First-principles data

compound  space group  system  theory  remark  result  experiment
BaMoF6  -  (11-20) film, about 11 Å thick (on the ordered crystal's own axes), with Cl for the outermost F  DFT-PBEsol  -  vacuum work function 5.69 eV  -
Mo<sub>3</sub>Re<sub>2</sub>S<sub>10</sub>  Cm  neutral V<sub>Mo</sub> center (site 2 of 3), 30-atom cell  r2SCAN+D3(BJ)  -  mean outward relaxation of the nearest neighbours around the defect 0.002 Å; displacement d<sub>max</sub> of the most displaced host atom 0.159 Å  -
(010) Pb<sub>3</sub>SnS<sub>4</sub> surface  P2<sub>1</sub>/m  8.3 Å film  DFT-r2SCAN  -  calculated lowest direct bandgap 1.708 eV  -
NaY<sub>3</sub>SiS<sub>7</sub>  P6<sub>3</sub>  neutral Na<sub>i</sub> center, 24-atom cell, from the pure elements  DFT (LDA)  doubtful: it includes the strain energy of another functional's geometry  formation energy E<sub>f</sub> 1.22 eV  -
strontium aluminum niobate  Fm-3m  -  AM05  -  calculated maximum gap around the Fermi energy 3.006 eV; calculated electronic gap between occupied and empty levels 3.006 eV  -
(11-20) SrMg<sub>2</sub>As<sub>2</sub> surface  P-3m1  4.4 Å film  HISS  -  calculated bandgap 2.24 eV  -
ordered Cs<sub>0.5</sub>Rb<sub>0.5</sub>AgBr<sub>3</sub>  I-4m2  -  DFT-r2SCAN  -  crystallographic density D<sub>x</sub> 4.748 g/cc; mean nearest-neighbour (NN) spacing 2.831 Å; length of lattice vector a 7.610 Å; cell parameter along the c axis 11.03 Å; average distance between Rb and its 12 nearest neighbours 3.840 Å; average distance between Cs and its 12 nearest neighbours 3.840 Å  -
Au5In6Sb4  P1  -  DFT-r2SCAN  -  density of states within about 0.4 eV of the Fermi energy 0.359 states/eV per atom  -
ordered Ga<sub>0.875</sub>Al<sub>0.125</sub>Sb  Pmm2  neutral V<sub>Ga</sub> center (site 1 of 5), 32-atom cell  mBEEF  -  calculated maximum gap around the Fermi energy 0.264 eV; calculated electronic gap between occupied and empty levels 0.000 eV  -
manganese mononitride  I4/mmm  -  sX-LDA  -  maximum local spin moment 4.173 μB  MnN (theta-MnN, tetragonally distorted NaCl type, I4/mmm): ordered moment = 3.3 μB (for Mn, 300 K, neutron powder diffraction)
Ba<sub>2</sub>Mg<sub>3</sub>Al  R-3m  neutral V<sub>Mg</sub> center, 24-atom cell, from the pure elements  MS1  doubtful: it includes the strain energy of another functional's geometry  formation energy E<sub>f</sub> 0.83 eV  -
(101) Ca<sub>5</sub>Zn<sub>4</sub>Ga surface  P4/mmm  3.5 Å film  PET-OMat-S (machine-learned potential)  -  surface energy 0.72 J/m^2  -
Al2AsSb  Pmc21  (010) surface, 14.4 Å film  HLE16  -  ionisation energy 6.00 eV  -
Na<sub>2</sub>HgGeS<sub>4</sub>  Fmm2  -  DFT-PBEsol  -  calculated bandgap 1.11 eV  -
IrCo2  C2/m  (001) surface, 5.8 Å film  DFT-PBEsol  -  magnetic moment per atom 1.31 μB per atom  -
BaCoTaO<sub>5</sub>  C2/c  neutral V<sub>Ba</sub> center, 32-atom cell  DFT-HSE06  -  calculated maximum gap around the Fermi energy 2.132 eV; calculated electronic gap between occupied and empty levels 2.132 eV; net spin magnetic moment per cell 18 μB; maximum local spin moment 3.159 μB  -
Ti<sub>4</sub>MnCu  P4/mmm  neutral Ti<sub>Cu</sub> center, 24-atom cell  DFT-r2SCAN  -  mean outward relaxation of the nearest neighbours around the defect 0.026 Å; displacement d<sub>max</sub> of the most displaced host atom 0.096 Å  -
BaSrCuSi<sub>2</sub>O<sub>7</sub>  P2<sub>1</sub>  -  r2SCAN-L  -  maximum local spin moment 0.658 μB  -
(100) BaMn<sub>2</sub>PAs surface  I4mm  3.8 Å film  DFT-PBEsol  -  calculated bandgap 0.00 eV  -
In<sub>2</sub>Al<sub>2</sub>NAs<sub>3</sub>  Amm2  -  AM05  -  calculated bandgap 0.00 eV  -
Mg2Pd2Ag3Au9  C2  -  PET-OMat-S (machine-learned potential)  -  formation energy from the elements -0.26 eV atom⁻¹  -
CsKPdH4  I-4m2  (100) surface, 15.2 Å film  DFT-r2SCAN  -  ionisation energy 4.50 eV  -
RbLiZnO2  C2/m  -  SevenNet-0 (machine-learned potential)  -  volume 14.5 Å³ per atom  -
Zr<sub>5</sub>Te<sub>6</sub>  P-3m1  -  WC  -  density of states within about 0.4 eV of the Fermi energy 0.620 states/eV per atom  -